Q: What does r2SCAN give for Sr₃SbBO₃ (space group P6₃/mmc)?
A: The atomic volume is 21.1 Å3/atom.

Q: What does r2SCAN give for Sc₃As₂Te (space group P6₃/mmc)?
A: The atomic volume is 22.0 Å3/atom.

Q: What does r2SCAN give for MgZn2P2 (space group P-3m1)?
A: The atomic volume is 17.3 Å3/atom.

Q: What does r2SCAN+U+rVV10 give for MnCl₂·2H₂O (space group C2/m)?
A: The atomic volume is 12.6 Å3/atom.
As measured, it has a volume of 13.22 Å³/atom (diffraction).

Task: estimate the r2SCAN+rVV10 result for CdZnTeSe (space group I2₁2₁2₁).
Answer: atomic volume 28.1 Å3/atom

Q: What does r2SCAN give for SnNb₃S₆ (space group P6₃/mcm)?
A: The atomic volume is 21.3 Å3/atom.

Task: estimate the r2SCAN result for ullmannite-type BiIrTe.
Answer: atomic volume 23.6 Å3/atom

Q: What does r2SCAN give for SrO₂ (space group C2/c)?
A: The atomic volume is 14.6 Å3/atom.
In experiments on SrO2 (I4/mmm), the volume is 13.76 Å³/atom (diffraction).